Simulation summary

Task: estimate the r²SCAN result for rhombohedral PbCd$_{6}$Te$_{7}$ (R3m).
Answer: mass per unit volume 5.717 g/cc, mean distance to the closest neighbouring atom 2.859 Å, cell length a 4.650 Å, cell length c 82.58 Å and ⟨d⟩ from the Pb site to its 4 NNs 3.144 Å

Task: estimate the DD-RSH-CAM result for rhombohedral AlYO$_{3}$ (R$\bar{3}$).
Answer: calculated bandgap 8.10 eV

Task: estimate the rSCAN result for monoclinic Al$_{2}$Ga$_{2}$N$_{3}$As (Cm).
Answer: DOS within ~0.2 eV of E$_{F}$ 0.065 states/eV per atom

When In2CaP2 (P63/mmc) is measured, the volume is 24.39 Å³/atom (90 K, diffraction).
Q: What does PBEsol give for rhombohedral In$_{2}$CaP$_{2}$ (R$\bar{3}$m)?
A: The V/N is 24.2 Å³ per atom.

Q: What does HSE06 give for tetragonal Cu$_{3}$Hf$_{2}$Sc (P4/mmm)?
A: The DOS within ~0.2 eV of E$_{F}$ is 0.815 states/eV per atom, the isotropic shear modulus μ (Hill approximation) is 44.55 GPa, the Hill-averaged Young's modulus is 118.0 GPa, the C$_{11}$ is 154.0 GPa, the C$_{12}$ is 89.55 GPa and the C$_{13}$ is 88.68 GPa.

Q: What does PBEsol give for Al4NAs3 (Amm2) (+3% biaxial strain in the (010) plane)?
A: The V/N is 19.9 Å³ per atom.

Q: What does PET-MAD-S 1.6 (machine-learned potential) give for tetragonal Tl$_{2}$HgCl$_{2}$ (I4/mmm)?
A: The C$_{11}$ is 7.69 GPa, the C$_{12}$ is 13.96 GPa, the C$_{13}$ is 7.38 GPa, the C$_{33}$ is 13.40 GPa and the C$_{44}$ is -1.12 GPa.

Q: What does HSE06 give for rhombohedral HgCd$_{3}$Se$_{4}$ (R3m)?
A: The V/N is 29.1 Å³ per atom.

Task: estimate the PET-OMat-S (machine-learned potential) result for orthorhombic GaV$_{2}$ZrN (Cmcm).
Answer: isotropic shear modulus μ (Hill approximation) 77.91 GPa, Hill-averaged Young's modulus 199.6 GPa, frequency of the highest optical mode at Γ in the computed cell 578.3 1/cm, mixing enthalpy with respect to Cmcm Zr$_{3}$GaN and Cmcm V$_{3}$GaN 70.09 meV atom⁻¹, Hill-averaged Poisson ratio 0.281 and speed of sound (longitudinal, polycrystalline) 6.175 km/s

Task: estimate the PBEsol result for tetragonal CaGeC (P4/nmm).
Answer: V/N 17.2 Å³ per atom

Q: What does PBEsol give for Ra4SbP3H4 (R3m)?
A: The electron band mass is 0.52 m₀.

Q: What does r²SCAN give for monoclinic Ga$_{2}$B$_{2}$AsBi$_{3}$ (C2) (remark: without LO-TO splitting)?
A: The highest phonon wavenumber at q = 0 (without LO–TO splitting) is 542 1/cm.

Task: estimate the r²SCAN result for tetragonal Al$_{2}$SrTe$_{4}$ (I422).
Answer: static dielectric constant 11.3

Task: estimate the r²SCAN result for trigonal GaSnAgF$_{6}$ (P312) (with the lattice vectors of NaSnGaF$_{6}$).
Answer: calculated lowest direct band-gap energy E$_{dir}$ 3.303 eV

Q: What does r²SCAN give for trigonal Mo$_{4}$Ta$_{2}$Nb$_{3}$ (P$\bar{3}$m1) (remark: doubtful)?
A: The DOS within ~0.2 eV of E$_{F}$ is 0.690 states/eV per atom.

Experimentally, unstrained Ag (fcc, Fm-3m) has a resistivity of 1.6 μΩ cm (293 K).
Q: What does r²SCAN give for Ag (Fm-3m) (+1% uniaxial strain along [110])?
A: The ρ(300 K) is 1.8 micro-ohm cm.

Task: estimate the rMGGAC result for InMnVF6 (P312).
Answer: net magnetization 0.78 μ_B/atom

Task: estimate the MACE-MPA-0 (machine-learned potential) result for rhombohedral NbTi$_{7}$C$_{4}$ (R3m).
Answer: ΔH$_{f}$ -0.66 eV atom⁻¹

Task: estimate the r²SCAN result for monoclinic Bi$_{2}$EuNa$_{3}$S$_{6}$ (C2/m).
Answer: V/N 23.9 Å³ per atom

Q: What does WC give for NiAs-type TiAs (P6$_{3}$/mmc)?
A: The DOS within ~0.2 eV of E$_{F}$ is 0.808 states/eV per atom and the mean magnitude of the group velocity on the Fermi surface is 2.946 10⁵ m/s.

Task: estimate the optB88-vdW result for cubic GaCuPdIr (F$\bar{4}$3m) (under 10 GPa pressure).
Answer: V/N 13.4 Å³ per atom

Task: estimate the r²SCAN+SOC result for CsScCdF6 (P312).
Answer: ΔH$_{f}$ -3.39 eV atom⁻¹

In experiments on unstrained Sn (I41/amd), the volume is 27.05 Å³/atom (diffraction).
Q: What does SevenNet-l3i5 (machine-learned potential) give for β-Sn (+1% [100] uniaxial strain)?
A: The V/N is 28.5 Å³ per atom.

Q: What does r²SCAN give for tetragonal CaCdTe$_{2}$ (P4/mmm)?
A: The ΔH$_{f}$ is -1.12 eV atom⁻¹.

Q: What does N12 give for tetragonal TaBaO$_{3}$ (P4/mmm)?
A: The V/N is 13.4 Å³ per atom.

Task: estimate the PBEsol result for trigonal ScK$_{2}$CsP$_{2}$O$_{8}$ (P$\bar{3}$m1) (under uniaxial strain of +2.4% in the [11$\bar{2}$0] direction, other dimensions fixed).
Answer: static dielectric constant 11.6

Q: What does r²SCAN give for monoclinic ScAsO$_{4}$ (P2$_{1}$/c)?
A: The hole effective mass (harmonic mean over directions) is 2.068 m₀, the isotropic shear modulus μ (Hill approximation) is 120.8 GPa, the Hill-averaged Young's modulus is 303.5 GPa, the Hill-averaged Poisson ratio is 0.256 and the speed of sound (longitudinal, polycrystalline) is 8.686 km/s.

Q: What does PBEsol give for hexagonal AgCsTe (P$\bar{6}$m2)?
A: The ΔH$_{f}$ is -0.64 eV atom⁻¹.

Task: estimate the MS1 result for Sr4SnP (P4/mmm).
Answer: DOS within ~0.2 eV of E$_{F}$ 0.424 states/eV per atom

Q: What does LDA give for rhombohedral ZnCuNiLa (R3m) (with the lattice vectors of YNiCuZn)?
A: The calculated bandgap is 0.00 eV.

Task: estimate the vdW-DF-cx result for rhombohedral Ta$_{2}$WV$_{2}$ (R$\bar{3}$m) (with the lattice vectors of V$_{2}$WMo$_{2}$).
Answer: calculated bandgap 0.00 eV

Q: What does OFR2 give for hexagonal Ag$_{3}$Au$_{2}$Mg$_{3}$ (P$\bar{6}$2m)?
A: The DOS within ~0.2 eV of E$_{F}$ is 0.299 states/eV per atom.